First-principles data

Q: What does DFT-LDA give for M-YTaO4 in C2/c?
A: The computed smallest direct gap is 4.160 eV.
As measured, it has a band gap of 5.0 eV (transmittance).

Q: What does DFT (PBE) give for Ga2AlP2As in P3m1?
A: The vt (polycrystal) is 3.465 km s⁻¹ and the elastic Debye temperature θD is 409.6 K.

Task: estimate the DFT (PBE) result for cubic SrRuO3 in Pm-3m (at 6 GPa) (remark: not the ground state).
Answer: V/N 12 Å³ per atom
Experimentally, SrRuO3 (Pnma) at ambient pressure has a volume of 12.08 Å³/atom (diffraction).

Task: estimate the SevenNet-0 (machine-learned potential) result for ordered Cd0.5Zn0.5Sc2O4 in F-43m (remark: without LO-TO splitting).
Answer: highest-frequency Γ mode without LO–TO splitting 628 cm-1